First-principles data

At the r2SCAN+SOC level, BaBi2 in C2/m shows a volume of 40.5 Å³/atom. At the HSE06 level, SnCd3STe3 in P3m1 (-1.6% biaxial strain in the (11-20) plane) shows a calculated band gap of 0.46 eV. According to r²SCAN, In3BN2P2 in P3m1 has a volume of 17.1 Å³/atom. At the PBEsol level, GaAl5As6 in Pmm2 (at 1 GPa) (remark: doubtful) shows a static dielectric constant of 12.0. According to PBEsol, TiV2Mn in Fm-3m (on the lattice of TiV2Mo) has a density of states within about 0.2 eV of the Fermi level of 1.596 states/eV per atom, a mean Fermi velocity of 3.205 10⁵ m/s, a spin polarisation near the Fermi level of -3.90 %, a shear modulus (Hill average) of 29.91 GPa, a Young's modulus (Hill average) of 81.88 GPa and an elastic constant C11 of 183.5 GPa. Experiment gives Sr2CrReO6 (Fm-3m) a = 7.815 Å (powder, X-ray diffraction). According to r²SCAN, Sr2CrReO6 in Fm-3m (remark: doubtful) has a density of 7.035 g/cm³, a mean distance to the nearest neighbour of 2.121 Å, a lattice constant a of 7.835 Å and a mean distance from the Cr site to its 6 nearest neighbours of 1.958 Å. According to AM05, PbS2 in P4/nmm has a volume of 21.6 Å³/atom. Experimentally, Mn3B7O13Br (Pca21) has a volume of 9.70 Å³/atom (diffraction). According to PBEsol, cubic Mn3B7O13Br boracite (spins parallel) has a volume of 9.5 Å³/atom.